We ran rev-vdW-DF2 on Nb₂Pd₃S₈ in Pbam (ε_biax = -1.5% in the (001) plane) and found that its calculated band gap is 0.6 eV.
When ordered In₁.₅Al₁.₅As₁.₅Sb₀.₅Bi in Cm is calculated with PBE+D3(BJ), the calculated band gap is 0.0 eV.
When AgAlCu in I4mm is calculated with PET-OMAD-S (machine-learned potential) (remark: without LO-TO splitting), the top optical phonon is 256 cm-1.
We ran DFT (PBEsol) on La₂O₆SiZn in P4/mmm and found that its energy of formation is -2.9 eV/atom.
When CrO₄Ta in I4₁md is calculated with mBJ, the calculated band gap is 2.7 eV. Experimentally, CrO4Ta (alloy, P42/mnm) has a band gap of 2.82 eV (UV-vis diffuse reflectance).
We ran DFT (PBEsol) on AlCu₃In₂O₆ in C2/m and found that its shortest distance from In to its first shell of neighbours is 2.154 Å and its longest distance from In to its first shell of neighbours is 2.177 Å.
We ran DFT (PBE) on a free-standing 2D crystal of ordered ReS₁.₅Se₀.₅ and found that its density of states within about 0.2 eV of the Fermi level is 0.282 states/eV per atom.
We ran DFT-LDA on W3MoO12 in Pmm2 (remark: doubtful: it includes the strain energy of another functional's geometry) and found that its energy of formation is -2.5 eV/atom.